1. gamma-P3N5 (Imm2), (100) surface, 5.2 Å film: PBE+D4 calculated Eg^dir 1.751 eV
2. CdZnSSe (P3m1), neutral Cd-on-Zn antisite (next to 1 S and 3 Se), 32-atom cell, from the pure elements: SCAN (remark: doubtful: it includes the strain energy of another functional's geometry) defect formation enthalpy ΔHf 0.15 eV
3. W2SSe3 (P3m1), neutral S vacancy, 24-atom cell: HSEsol calculated largest energy gap near the Fermi level 0.855 eV, calculated energy of the lowest unoccupied state relative to the highest occupied state 0.855 eV
4. GeSi3O8 (C2): DFT-PBEsol a 7.072 Å, b lattice parameter 7.064 Å
5. Sn3PbSe4 (Pm-3m): DFT (LDA) (remark: doubtful: the result may have an error that comes from the set-up or the analysis) Voigt–Reuss–Hill shear modulus 34.45 GPa, isotropic Young's modulus in the Voigt–Reuss–Hill (VRH) scheme 87.09 GPa, νH 0.264, longitudinal acoustic velocity (polycrystalline average) 3.905 km s⁻¹, transverse sound velocity vt of the polycrystalline aggregate 2.212 km s⁻¹, θD from the mean sound velocity 247.4 K
6. Ru3Rh4 (C2/m): DFT-PBE minimum distance between any two atoms 2.636 Å
7. beta-FeB (Pnma), (001) surface, 7.9 Å film: DFT-PBE (remark: doubtful: it includes the strain energy of another functional's geometry) surface formation energy 2.78 J m⁻²
8. AuGaAl (R-3m), (11-20) surface plane, 8.5 Å film: DFT-PBE (remark: doubtful) electronic density of states near the Fermi level (within about 0.2 eV) 0.428 states/eV per atom
9. ZrTiO4 (P21212), (010) surface plane, 12.8 Å film: rigid-ion Morse (force field) surface formation energy 1.93 J m⁻²
10. AgP2 (P21/c), (001) surface plane, 14.5 Å film: r2SCAN+D4 ionization energy 5.29 eV
11. V2WO8 (P2): DFT (LDA) hole eff. mass (directional harmonic avg.) 1.972 m₀
12. Cd2SSe (P3m1), neutral Se monovacancy (V_Se) (site 1 of 2), 32-atom cell: HSE06@PBE (remark: doubtful) calculated largest energy gap near the Fermi level 1.939 eV
13. LaAlSi (I41md), Ge dopant on a Si site (Ge_Si), 1 in 10: MACE-MPA-0 (machine-learned potential) substitution energy E_sub -0.11 eV
14. rock-salt ZrN, (001) surface plane, 9.2 Å film: vdW-DF calculated Eg 0.00 eV; vs experiment: bulk ZrN (Fm-3m): band gap 0 eV (a metal, no gap)
15. Al3PAs2 (P3m1), (11-20) surface plane, 4.0 Å film: HSEsol ionization energy 6.29 eV
16. WMoSi4 (C2/m), (100) surface plane, 3.9 Å film: DFT-PBE (remark: doubtful: it includes the strain energy of another functional's geometry) surface formation energy 2.41 J m⁻²